First-principles data

When SrPbZrTiO6 in P4mm is calculated with PBEsol, the a-axis lattice constant is 3.988 Å, the cell parameter along the c axis is 8.289 Å, the crystal density is 6.674 g/cc, the average nearest-neighbor distance ⟨d_NN⟩ is 2.082 Å and the mean nearest-neighbour (NN) distance of zirconium for a coordination number of 5 is 2.034 Å.
We ran r²SCAN on the Sn_In defect (site 2 of 2) in InScO3 in #148 (25% Sn doping) and found that its a-axis lattice constant is 5.493 Å, its cell parameter along the c axis is 15.38 Å, its average of the 6 shortest interatomic distances from the doping site is 2.202 Å and its per-atom volume change ΔV/V_0 is 1.861 %.
We ran r²SCAN on the Ta_Nb defect in WC-type niobium nitride (5.56% Ta doping) and found that its a-axis lattice constant is 2.952 Å, its cell parameter along the c axis is 2.877 Å, its average of the 6 shortest interatomic distances from the doping site is 2.218 Å and its per-atom volume change ΔV/V_0 is -0.035 %.
When the In_Sn defect in ZnSnSeTe in #160 (site fraction 1/7) is calculated with PBEsol, the a-axis lattice constant is 4.080 Å, the cell parameter along the c axis is 20.11 Å, the average of the 3 shortest interatomic distances from the doping site is 2.940 Å and the per-atom volume change ΔV/V_0 is -2.542 %.
When N substituting for O (site 4 of 4) in BaPbTi2O6 in Pmm2 (16.7% N) is calculated with PBEsol, the a-axis lattice constant is 3.908 Å, the b is 7.948 Å, the cell parameter along the c axis is 4.144 Å, the average of the 2 shortest interatomic distances from the doping site is 2.030 Å and the per-atom volume change ΔV/V_0 is 1.860 %.
When Al2Rh in #123 is calculated with r²SCAN, the a-axis lattice constant is 4.238 Å and the cell parameter along the c axis is 2.784 Å.
When a 2D sheet of TiTe2 (titanium ditelluride) is calculated with LDA, the a-axis lattice constant is 3.626 Å and the vertical distance between the top and bottom atoms is 3.473 Å.
We ran r²SCAN on substitutional vanadium on the Mo site in Ru3Mo in #194 (25% V doping) and found that its a-axis lattice constant is 5.448 Å, its cell parameter along the c axis is 4.309 Å, its average of the 12 shortest interatomic distances from the doping site is 2.683 Å and its per-atom volume change ΔV/V_0 is -0.928 %.
We ran PBEsol on a (10-10) surface slab of GaAs (gallium arsenide) (approximately 10 Å thick) and found that its a-axis lattice constant is 4.010 Å, its b is 6.609 Å, its average nearest-neighbor distance ⟨d_NN⟩ is 2.423 Å and its vertical distance between the top and bottom atoms is 8.544 Å.
In the lab, ZrNiSn (F-43m) shows a = 6.121 Å (powder XRD) and a density of 7.81 g/cm³ (MgAgAs type, X-ray density, X-ray powder diffraction). When half-Heusler zirconium nickel tin is calculated with PBEsol, the a-axis lattice constant is 6.070 Å, the crystal density is 7.978 g/cc, the average nearest-neighbor distance ⟨d_NN⟩ is 2.628 Å and the closest atom–atom distance is 2.628 Å.
When Ti2CN in #166 is calculated with PBE, the a-axis lattice constant is 3.032 Å and the cell parameter along the c axis is 14.89 Å.
We ran PBEsol on NbTaTe8 in #89 and found that its a-axis lattice constant is 6.476 Å, its cell parameter along the c axis is 6.772 Å, its crystal density is 7.569 g/cc, its average nearest-neighbor distance ⟨d_NN⟩ is 2.861 Å and its closest atom–atom distance is 2.861 Å.